crystal	space group	system	method	remark	calculated energy gap [eV]	expt.
Y$_3$ScC$_2$Se$_2$(11$\bar{2}$0) slab	P3m1	9.1 Å film	DFT (r2SCAN)	-	0.51	-
Cs$_2$Zn$_2$STe$_2$(110) slab	C2/m	8.2 Å film	hybrid DFT (HSE06)	-	3.00	-
TaNbMoMn	P4mm	-	HISS	-	0.00	-
Au$_2$Cu$_3$In(10$\bar{1}$0) slab	P$\bar{6}$2m	4.2 Å film	r2SCAN+SOC	-	0.00	-
Ag2Al	C2/c	-	TM	-	0.00	-
perovskite SrIrO$_3$	Pnma	-	MS1	-	0.00	band gap = 0 eV (a metal, no gap)
Fe2Pd8Ag	C2/m	(100) surface, 13.2 Å film	hybrid DFT (HSE06)	-	0.00	-
InAsF$_6$(11$\bar{2}$0) slab	R$\bar{3}$	3.8 Å film	HISS+SOC	-	5.73	-
CuO	P4/nmm	-	DFT (LDA)	-	0.00	-
WNi$_3$Zn$_2$(110) slab	P4/mmm	5.6 Å film	hybrid DFT (HSE06)	-	0.00	-
Pb$_2$Sn$_2$SSe$_3$	C2/m	-	PBE0	doubtful: the run may have ended in a false, metastable or unconverged electronic or spin state	0.24	-
TiCu2Al4	R3m	(11-20) surface, 7.0 Å film	r2SCAN+rVV10	-	0.00	-
BaZn$_2$Al	R$\bar{3}$m	-	HSE12s	-	0.00	-
VO	R-3m	-	hybrid DFT (HSE06)	-	0.00	-
Ti$_2$Co$_2$Al	P4/mbm	-	vdW-DF3-opt2	-	0.00	-
ScAg$_2$InO$_4$(10$\bar{1}$0) slab	P$\bar{3}$m1	8.4 Å film	hybrid DFT (HSE06)	-	2.02	-
SrPdZnGa$_2$	I$\bar{4}$m2	-	HISS	-	0.00	-
Ti$_5$MnIr$_6$(001) slab	P2/m	13.2 Å film	hybrid DFT (HSE06)	not the ground state	0.00	-
Fe$_2$Co$_2$Ge(0001) slab	R$\bar{3}$m	4.1 Å film	DFT (LDA)	-	0.00	-
CaTaN2	R-3m	-	hybrid DFT (HSE06)	-	0.00	-
Ni6InPdSn3Sb	Pmm2	-	vdW-DF2	-	0.00	-
ZrPtNi$_2$Pd$_2$	Imm2	-	DFT (PBEsol)	-	0.00	-
PdNi$_5$(10$\bar{1}$0) slab	P$\bar{6}$2m	15.1 Å film	DFT (LDA)	-	0.00	-
BaSr$_2$FeO$_5$	Immm	-	hybrid DFT (HSE06)	-	0.00	-